Crystal & Space group & System & Theory & Remark & Result & experiment \\
\hline
ScAlN2 & C2/m & Pb substituting for Al (site 2 of 2), 1 in 6 & PBE & - & lattice parameter along the a axis 16.49 Å; length of lattice vector b 3.122 Å; unit cell dimension c 5.415 Å; mean dopant–neighbour distance over the 6 closest atoms 2.390 Å; relative change in volume per atom 7.850 % & - \\
SnPb3Se2Te2(100) & C2/m & 21.6 Å thick & PBE & - & ionization potential (IP) 3.86 eV & - \\
Bi2Sb2Se3Te3 & Pm & - & PBE & - & average distance between Bi and its 6 nearest neighbours 3.068 Å & - \\
W-Al compound WAl5 & P6322 & (10-10) slab, 4.3 Å thick & PBE & - & mean nearest-neighbour distance 2.636 Å; film thickness measured between the outermost atomic centers 3.088 Å; separation of the closest pair of atoms 2.603 Å & - \\
Ag3LiCd2 & P-3m1 & - & PBEsol & - & bulk modulus 83 GPa & - \\
Li2TaNbO6 (lithium tantalum niobium oxide) & R3 & neutral Ta-site vacancy (VTa), relative to the pure elements, supercell of 40 atoms & SevenNet-l3i5 (machine-learned potential) & - & energy of formation 17.23 eV & - \\
Ba2SnPbO6 (barium tin lead oxide) & I4/m & - & r2SCAN & - & formation energy from the elements -2.18 eV per atom & - \\
In2AlP3 & I-4m2 & Ru substituting for In, 1 in 10 & LDA & doubtful: the moment doesn't fit the electron count, so bands are partly filled on this k-mesh & calculated maximum bandgap in the neighbourhood of the Fermi energy 0.239 eV; calculated energy separation between the highest filled and lowest empty states 0.000 eV & - \\
ScSbSe2Te & R3m & - & vdW-DF-cx & doubtful: it includes the strain energy of another functional's geometry & formation energy from the elements -0.89 eV per atom & - \\
SnSSe & P-3m1 & Sn-site Ta (TaSn), 12.5% Ta-doped, at a (0001) biaxial strain of -0.8% (ordered structure's axes) & r2SCAN+D3(BJ)-ATM & doubtful: the moment doesn't fit the electron count, so bands are partly filled on this k-mesh & net magnetic moment of the simulation cell (spin only) 0.555 μB; highest spin magnetic moment among all atomic sites 0.142 μB & - \\
HfSnCl8 (hafnium tin chloride) & P2 & - & PBE+D3(BJ) & - & D_calc 3.522 g/cm³; mean nearest-neighbour distance 2.389 Å; lattice parameter along the a axis 6.183 Å; length of lattice vector b 7.366 Å; unit cell dimension c 6.328 Å; β (conventional cell) 108.2 ° & - \\
W2MoReS8 (tungsten molybdenum rhenium sulfide) & Pmm2 & neutral W-site vacancy (VW) (site 2 of 2), relative to the pure elements, supercell of 24 atoms & r2SCAN & doubtful: it includes the strain energy of another functional's geometry & energy of formation 6.02 eV & - \\
Mg2CdHg2S5 (magnesium cadmium mercury sulfide) & I-4m2 & (100) slab, 4.1 Å thick & LDA & doubtful: the cells may differ in a second way, such as a distortion that only some of them made, so their differences needn't come from the stated change & calculated bandgap energy 1.75 eV & - \\
tungsten(IV) sulfide & P63/mmc & two-dimensional (2D) nanosheet, thickness of 5 layers & LDA & - & conduction band minimum below the vacuum level 4.34 eV & WS2 (R3m): electron affinity = 3.62 eV (film, 1 layer, inverse photoemission with UPS) \\
molybdenum mononitride(10-10) & P63/mmc & 9.9 Å thick & PET-OMAD-S (machine-learned potential) & - & surface energy γ 1.81 J m-2 & - \\
HfTiC2 (hafnium titanium carbide) & P4/mmm & - & PBEsol & - & elastic stiffness constant C33 554.8 GPa; elastic stiffness constant C44 166.9 GPa; Poisson's ratio (Voigt–Reuss–Hill average) 0.207; polycrystalline P-wave velocity 7.372 km/s; polycrystalline shear wave velocity 4.479 km/s; elastic Debye temperature θ_D 658.0 K & - \\
Bi2Sb2STe5 & Cm & (010) surface, 4.3 Å film & r2SCAN & doubtful: it includes the strain energy of another functional's geometry & surface energy γ 0.16 J m-2 & - \\
TiTaSi4 (titanium tantalum silicide) & F222 & Ta-site Nb (NbTa), 16.7% Nb doping & PBE & - & density of states within about 0.4 eV of the Fermi energy 0.283 states/eV per atom & - \\
lithium magnesium nitride(101) & P42/mmc & 5.8 Å thick & PBEsol & - & surface energy γ 0.77 J m-2 & - \\
NbSnS4 (niobium tin sulfide) & P-3m1 & S-site Sb (SbS) (next to 3 Nb), 25% Sb doping & LAK & - & density of states within about 0.4 eV of the Fermi energy 0.322 states/eV per atom & - \\
TiNbGe2Si2(100) & C2 & 8.5 Å thick & PBE & doubtful: it includes the strain energy of another functional's geometry & surface energy γ 1.64 J m-2 & - \\
TaNiB2 & - & (001) film, about 8 Å thick, with Fe for the outermost Ni & PBEsol & - & magnetization M 0.15 Bohr magnetons per atom & - \\
AuInGe2N4 & I-4 & Mg substituting for In, 1 in 4 & r2SCAN & doubtful & density of states within about 0.4 eV of the Fermi energy 0.140 states/eV per atom & - \\
zirconium titanate(001) & P21 & 10.3 Å thick & PBE & - & calculated bandgap energy 2.64 eV & bulk ZrTiO4 (alloy, Pbcn): band gap = 3.65 eV (diffuse reflectance at room temperature) \\
Ga5BAs6 & Pmm2 & As-site Se (SeAs) (site 4 of 4), substitution level 1/12 & PBEsol & - & lattice parameter along the a axis 3.917 Å; length of lattice vector b 11.93 Å; unit cell dimension c 5.526 Å; mean dopant–neighbour distance over the 4 closest atoms 2.543 Å; relative change in volume per atom 1.219 % & - \\
beta-gallium monoselenide & P63/mmc & two-dimensional (2D) nanosheet, layer count 1 & PBE+D3(BJ) & - & m_e* 0.16 m₀ & - \\
hexagonal lanthanum sesquioxide(0001) & - & 6.0 Å thick & PBEsol & - & surface energy γ 0.78 J m-2 & - \\
Pb2CdSn3Te6 (lead cadmium tin telluride) & P4/mmm & neutral Te-site vacancy (VTe) (next to 4 Cd and 2 Sn), 24-site supercell & PBEsol & - & average outward relaxation of the first-neighbor shell around the defect -0.091 Å; maximum atomic displacement in the host lattice 0.458 Å & - \\
GaAl2Sb3 (gallium aluminum antimonide) & - & film, in (11-20) orientation,, ~9 Å thick ({110} of the parent cubic lattice), outermost Sb replaced by As & HSE06@PBE & - & calculated bandgap energy 1.36 eV & - \\
γ-diindium trisulfide & - & two-dimensional (2D) nanosheet, thickness of 3 layers & PBE+D3 & - & ionization potential (IP) 6.71 eV & - \\
Ge2P2Te & P-3m1 & two-dimensional (2D) nanosheet, thickness of 2 layers & PBE+D3(BJ) & - & density of states within about 0.2 eV of the Fermi energy 0.404 states/eV per atom & - \\
Co3Tc & Pm-3m & - & MACE-MPA-0 (machine-learned potential) & - & bulk modulus 207 GPa & - \\